{"formula": "CsAuC2", "sg": "P4/mmm", "xc": "DFT-HSE06", "theoretical band gap Eg [eV]": 2.88}
{"formula": "SrMgAsO4F", "sg": "C2/c", "case": "on the lattice of CaMgAsO4F", "xc": "DFT-PBEsol", "theoretical band gap Eg [eV]": 4.41}
{"formula": "CaIn2O4", "sg": "Fd-3m", "case": "on the lattice of CaY2O4", "xc": "DFT (LDA)", "theoretical band gap Eg [eV]": 1.53, "experiment": "unstrained CaIn2O4 (Pnma): band gap 3.2 eV (powder, approximate, RuO2-loaded photocatalyst)"}
{"formula": "InCu6Mg", "sg": "P-6m2", "xc": "DFT-r2SCAN", "theoretical band gap Eg [eV]": 0.00}
{"formula": "SnZrBa2O6", "sg": "Fm-3m", "case": "6 GPa", "xc": "MS-B86bl", "theoretical band gap Eg [eV]": 4.66, "experiment": "BaZr0.5Sn0.5O3 (alloy, Pm-3m) at ambient pressure: band gap 4.2 eV (UV-vis diffuse reflectance at room temperature)"}
{"formula": "Pd2AuAgSn", "sg": "P3m1", "xc": "DFT-HSE06", "theoretical band gap Eg [eV]": 0.00}
{"formula": "NaHF2", "sg": "Pnnm", "xc": "QSGW", "theoretical band gap Eg [eV]": 14.02}
{"formula": "C54 NbSi2", "xc": "PBEsol+DMFT", "theoretical band gap Eg [eV]": 0.00, "experiment": "NbSi2 (P6222): band gap 0 eV (a metal, no gap)"}